Computed values

A 2D form of HfS2 (hafnium(IV) sulfide) was studied in DFT-PBEsol, where its ionization potential (IP) equals 6.3 eV.

MoSi2-type CuHf2 was studied in DFT (r2SCAN), where its lowest optical-branch frequency at the BZ center (negative for an imaginary mode) equals 126.7 cm^-1.

Within HSE06@PBE, ordered BeI1.25Br0.75 (P1) (under biaxial strain of -1.5% in the (001) plane, other dimensions fixed) is found to have a calculated band gap of 5.3 eV.

RuGe2 (Cmce) was studied in MACE-MPA-0 (machine-learned potential), where its mean atomic volume equals 17 A^3/atom.

AgFe (R-3m) (+1.6% (10-10) biaxial strain) was studied in DFT (LDA), where its density of states within about 0.2 eV of the Fermi energy equals 1.002 states/eV per atom, its Fermi velocity averaged over the Fermi surface equals 3.636 10⁵ m/s, its spin polarization around the Fermi energy equals -68.43 % and its maximum local spin moment equals 2.754 μB.

Within B3LYP, PbSi6C7 (R3m) is found to have a calculated band gap of 1.5 eV.

Within DFT (r2SCAN), ordered Si0.75Sn0.25 (P-4m2) (-1.6% (001) biaxial strain) is found to have a mean atomic volume of 23 A^3/atom.

Within DFT-PBEsol, rock-salt ZrN (Fm-3m) is found to have a C44 of 121.5 GPa, a Poisson's ratio (Voigt–Reuss–Hill average) of 0.254, a longitudinal sound velocity v_l (polycrystalline) of 8.063 km s⁻¹, a transverse elastic wave velocity in the polycrystal of 4.629 km s⁻¹ and a Debye temperature from elastic constants of 672.6 K. When it is measured, the C44 is 138 GPa (295 K, neutron scattering), the Poisson's ratio is 0.26 and the Debye temperature is 515 K (B1, calorimetric, computed per mole of metal atoms, not per mole of all atoms, low-temperature specific heat).

TiLaNO2 (Pmma) was studied in DFT-PBE, where its calculated band gap equals 0.8 eV.

Within DFT-PBEsol, ordered PbS0.5Se0.5 (C2/m) is found to have a calculated band gap of 0.2 eV. Measurements on PbS0.5Se0.5 (alloy, Fm-3m) find a band gap of 0.33 eV (300 K).

Within DFT-PBE, rock-salt stannous sulfide (Fm-3m) is found to have a crystallographic density D_x of 5.036 g/cm³, an average nearest-neighbor distance ⟨d_NN⟩ of 2.918 Å, a unit-cell parameter a of 5.837 Å and a mean S-site bond distance (CN = 6) of 2.918 Å. Experimentally, SnS (Fm-3m) has a = 5.8 Å (diffraction). Experimentally, SnS (herzenbergite, Pnma) has a density of 5.22 g/cm³.

Within PBE+D3(BJ), ordered GaSe0.75S0.25 (P3m1) (-1% (0001) biaxial strain) is found to have a hole effective mass (harmonic mean over directions) of 0.282 m_e, an energy relative to the unstrained structure of 1.961 meV atom⁻¹ and a mean in-plane stress (negative in compression) of -1.205 GPa.

Within PET-OMat-S (machine-learned potential), CoMn7 (Pmmm) is found to have a lowest optical-branch frequency at the BZ center (negative for an imaginary mode) of 60.09 cm^-1.

Within DFT-PBE, alpha-quartz silicon(IV) oxide (P3_121) is found to have a calculated band gap of 5.8 eV. In experiments on SiO2 (P3121), the band gap is 8.9 eV (α-quartz).

Within rigid-ion Morse (force field), BaTiO3 (barium titanium oxide) (Amm2) (at 10 GPa) is found to have a mean atomic volume of 12 A^3/atom. As measured, BaTiO3 (Amm2) at ambient pressure has a volume of 12.85 Å³/atom (diffraction).

Within DFT-PBE, TiSiO4 (titanium orthosilicate) (Cmmm) is found to have a B_0 of 235 GPa.